Simulation summary

When GaN [P-6m2] is calculated with GW (G0W0 from PBEsol), the computed band gap is 2.43 eV. Experiment gives GaN (wurtzite, P63mc) a band gap of 3.44 eV (300 K).
When CuGaSeTe [I212121] (+2% biaxial strain in the (001) plane) is calculated with HSE06+D3(BJ)-ATM, the computed band gap is 1.22 eV. Experimentally, CuGaSeTe (I-42d) has a band gap of 1.5 eV (film, optical transmittance and reflectance).
When Co1 Ge2 Si2 Zr1 [C2, #5] is calculated with r2SCAN+rVV10, the computed band gap is 0.00 eV.
We ran GLLB-SC on Cd1 F4 Mg1 [Cmmm, #65] ((010) in-plane biaxial strain of +3%, no out-of-plane cell relaxation) and found that its computed band gap is 7.57 eV.